Calculated properties

AlB3P2Sb2 in Cmm2 / HSE06 / Debye temperature from elastic wave velocities 544.6 K
Ru / GGA-PBEsol / Debye temperature from elastic wave velocities 575.2 K [experiment: Debye temperature 555 K (compiled low-temperature limit)]
MgGa2SnAs4 in I-42m / GGA-PBEsol / Debye temperature from elastic wave velocities 278.8 K
Hf2ZrCu in P4/mmm / GGA-PBEsol / Debye temperature from elastic wave velocities 267.7 K
MgTaPt2 in P4/mmm / GGA-PBEsol / Debye temperature from elastic wave velocities 326.4 K
MgLuNO in P4/mmm / LDA / Debye temperature from elastic wave velocities 595.2 K
Na2YScTe4 in P2/m / PET-MAD-S 1.6+D3(BJ) (machine-learned potential) / Debye temperature from elastic wave velocities 226.5 K
Sr2BaAl in P4mm / vdW-DF / Debye temperature from elastic wave velocities 156.2 K